{"compound": "CuSbS₂", "space_group": "P3m1, no. 156", "expt.": "CuSbS2 (Pnma): formation enthalpy -127 kJ/mol (at 298 K, by electromotive force measurements)", "method": "PBEsol", "formation energy [eV atom⁻¹]": -0.1}
{"compound": "ordered Mg₀.₇₅Hg₀.₂₅F₂", "space_group": "C2/m, no. 12", "method": "WC", "polycrystalline shear modulus in the Voigt-Reuss-Hill approximation [GPa]": 32.80, "polycrystalline Young's modulus (Hill) [GPa]": 85.56}
{"compound": "Pt", "system": "under biaxial strain of +1.6% in the (001) plane", "method": "GFN1-xTB (tight binding)", "energy relative to the unstrained structure [meV per atom]": 0.300, "mean in-plane stress (negative in compression) [GPa]": 0.118}
{"compound": "BiSn₂ScO₆", "space_group": "Imm2, no. 44", "method": "SevenNet-0 (machine-learned potential)", "lowest zone-centre optic mode frequency (negative when imaginary) [cm-1]": -70.07}
{"compound": "RuCoTi2Si8", "space_group": "P2/m", "method": "PBEsol", "electronic density of states near the Fermi level (within about 0.4 eV) [states/eV per atom]": 0.411}
{"compound": "ZrMo₂N₃", "space_group": "P3̄m1, no. 164", "system": "under biaxial strain of -1% in the (0001) plane", "method": "PBE", "cell length a [Å]": 2.968, "unit-cell edge length c [Å]": 16.69, "theoretical density [g/cm^3]": 8.478, "average nearest-neighbour interatomic distance [Å]": 2.169, "shortest bond length from N to its first coordination sphere [Å]": 2.119, "maximum distance from N to its first-shell neighbors [Å]": 2.332}
{"compound": "HfSi₃C₂Ge₂", "space_group": "P3m1, no. 156", "system": "external pressure of 4 GPa", "method": "MACE-MPA-0 (machine-learned potential)", "volume per atom [Å^3/atom]": 15}
{"compound": "Hf₄Bi₂NaKO₁₂", "space_group": "Pmm2, no. 25", "method": "HSE06@PBE", "theoretical minimum direct band gap [eV]": 5.096}
{"compound": "MoW₂O₉", "space_group": "Cmmm, no. 65", "system": "under biaxial strain of -3% in the (100) plane", "method": "PBEsol", "volume per atom [Å^3/atom]": 14}
{"compound": "SnWS₂Te₂", "space_group": "Cm, no. 8", "method": "PBE+D3(BJ)", "formation energy [eV atom⁻¹]": -0.2}
{"compound": "MnW₄Si", "space_group": "P4/mcc, no. 124", "method": "PBE", "maximum atom-resolved spin moment [μB]": 0.710}
{"compound": "In₄N₃Cl₃", "space_group": "Cm, no. 8", "system": "under biaxial strain of -0.5% in the (001) plane", "method": "PBEsol", "cell length a [Å]": 14.32, "unit-cell parameter b [Å]": 3.763, "unit-cell edge length c [Å]": 7.864, "theoretical density [g/cm^3]": 4.917, "average nearest-neighbour interatomic distance [Å]": 2.211, "shortest bond length from Cl to its first coordination sphere [Å]": 2.417}
{"compound": "ordered Sn₀.₅Ge₀.₅O₂", "space_group": "I4̄m2, no. 119", "system": "uniaxial [001] strain of +2.4%, laterally clamped", "method": "r2SCAN", "remark": "without LO-TO splitting", "top zone-centre optical mode [cm-1]": 801}
{"compound": "NbGaCGe", "space_group": "P3m1, no. 156", "method": "PBE", "formation energy [eV atom⁻¹]": 0.3}
{"compound": "ReNbTe4", "space_group": "P-6m2", "system": "at 4 GPa", "method": "rev-vdW-DF2", "volume per atom [Å^3/atom]": 24}
{"compound": "NdOCl", "space_group": "Cmme, no. 67", "method": "PBE", "remark": "doubtful", "harmonic mean of the directional hole effective masses [m_0]": 9.077}
{"compound": "NiScO₃", "space_group": "P4mm, no. 99", "system": "external pressure of 1.5 GPa", "method": "PBEsol", "volume change [%]": -1.148}
{"compound": "NaK₃Te₂O₈", "space_group": "P3̄m1, no. 164", "method": "PBEsol", "electron effective mass [m_0]": 0.54}
{"compound": "ordered PbS₀.₅Se₀.₅", "space_group": "R3̄m, no. 166", "method": "LAK", "remark": "doubtful: it includes the strain energy of another functional's geometry", "formation energy [eV atom⁻¹]": -0.7}
{"compound": "Sn₂Cu₃Ag₂Pd", "space_group": "Pm, no. 6", "system": "-2.4% strain applied along the [100] axis", "method": "LDA+SOC", "electronic density of states near the Fermi level (within about 0.2 eV) [states/eV per atom]": 0.327}
{"compound": "VZrCN", "space_group": "R3m", "method": "SevenNet-0 (machine-learned potential)", "remark": "without LO-TO splitting", "top zone-centre optical mode [cm-1]": 557}
{"compound": "SnHfSi₂O₈", "space_group": "Immm, no. 71", "method": "PBEsol", "K0 [GPa]": 249}
{"compound": "fcc Ru", "expt.": "Ru (P63/mmc): longitudinal speed of sound 6.78 km/s (single crystal, 295 K), transverse speed of sound 3.93 km/s (single crystal, 295 K); Ru (hcp, P63/mmc): Poisson's ratio 0.25; Ru (hexagonal, P63/mmc): Debye temperature 600 K (approximate)", "method": "PBEsol", "single-crystal elastic constant C44 [GPa]": 271.8, "Poisson's ratio νH in the Hill approximation": 0.252, "polycrystalline longitudinal elastic wave velocity vl [km/s]": 7.014, "transverse wave speed cT in a polycrystalline solid [km/s]": 4.039, "ΘD (elastic) [K]": 562.5}
{"compound": "AlCdGd₃S₇", "space_group": "P6₃, no. 173", "method": "PBE+U", "cell length a [Å]": 9.841, "unit-cell edge length c [Å]": 6.299}